Calculated properties

cubic Ta3Te (Pm-3n, no. 223) was studied in DFT-LDA, where its formation energy per atom equals 0.00 eV/atom.
hexagonal ZrNbN2 (P-6, no. 174) was studied in PET-MAD-S 1.6 (machine-learned potential), where its formation energy per atom equals -1.53 eV/atom.
Within SevenNet-0 (machine-learned potential), rhombohedral Ba2CaTa2O8 (R-3m, no. 166) is found to have a formation energy per atom of -2.94 eV/atom.
trigonal Sn2HfS2Se4 (P3m1, no. 156) was studied in DFT-LDA (remark: doubtful: it includes the strain energy of another functional's geometry), where its formation energy per atom equals -0.74 eV/atom.
Within hybrid DFT (HSE06), TiNb2TaC4 (Pmm2) is found to have a formation energy per atom of -0.81 eV/atom.
monoclinic Ge2Si3C3 (Pm, no. 6) was studied in hybrid DFT (HSE06), where its formation energy per atom equals 0.30 eV/atom.
orthorhombic Ba2Cd2Au4ZnAg (C222, no. 21) was studied in DFT (r2SCAN), where its formation energy per atom equals -0.53 eV/atom.
tetragonal AgAlSiS4 (I-4, no. 82) was studied in MACE-MPA-0 (machine-learned potential), where its formation energy per atom equals -0.71 eV/atom.
AuAsTe4 (C2/m) was studied in PET-OMat-S (machine-learned potential), where its formation energy per atom equals -0.03 eV/atom.
Ti3Mo3IrAl (R3) was studied in TM, where its formation energy per atom equals -0.38 eV/atom.
Within r2SCAN+D3(BJ)-ATM, trigonal CaMgVI6 (P312, no. 149) is found to have a formation energy per atom of -1.54 eV/atom.
Within hybrid DFT (HSE06), tetragonal PdAuAgIn (I-4m2, no. 119) is found to have a formation energy per atom of -0.36 eV/atom.
trigonal GaSnO3 (P-31m, no. 162) was studied in DFT (PBEsol), where its formation energy per atom equals -1.63 eV/atom.
Within hybrid DFT (HSE06), cubic Sc6Ga2O (Fm-3m, no. 225) (remark: doubtful: it includes the strain energy of another functional's geometry) is found to have a formation energy per atom of -0.99 eV/atom.
Within RPA@PBEsol, rhombohedral Cu3Pt (R-3m, no. 166) (remark: doubtful: it includes the strain energy of another functional's geometry) is found to have a formation energy per atom of -0.04 eV/atom. Measurements on Cu3Pt (Pm-3m) find a formation enthalpy of -43.2 kJ/mol.
monoclinic Cd2Si2AsP3 (C2, no. 5) was studied in PET-MAD-S 1.6 (machine-learned potential), where its formation energy per atom equals -0.26 eV/atom.
Within DFT (PBEsol), tetragonal Ti4P5 (I4/m, no. 87) is found to have a formation energy per atom of -0.98 eV/atom.
Within PBEsol+D3(BJ), monoclinic Sr2CaZn2P4 (C2/m, no. 12) (remark: doubtful: it includes the strain energy of another functional's geometry) is found to have a formation energy per atom of -0.91 eV/atom.
Within DFT-LDA, ScIn2 (P6/mmm) (remark: doubtful: it includes the strain energy of another functional's geometry) is found to have a formation energy per atom of -0.37 eV/atom.
Within DFT (PBEsol), Sr3Ca3As4P2 (P-62m) is found to have a formation energy per atom of -1.09 eV/atom.
Within vdW-DF-cx, tetragonal SnGe7C2 (I-4m2, no. 119) is found to have a formation energy per atom of 0.52 eV/atom.
MoPt8 (I4/mmm) was studied in DFT (r2SCAN), where its formation energy per atom equals -0.19 eV/atom.
Within DFT (r2SCAN), orthorhombic MoPt3 (Pmmm, no. 47) is found to have a formation energy per atom of -0.27 eV/atom.
Within PBEsol+SOC, Cs4AuBr2Cl (P2/m) (remark: doubtful: it includes the strain energy of another functional's geometry) is found to have a formation energy per atom of -1.46 eV/atom.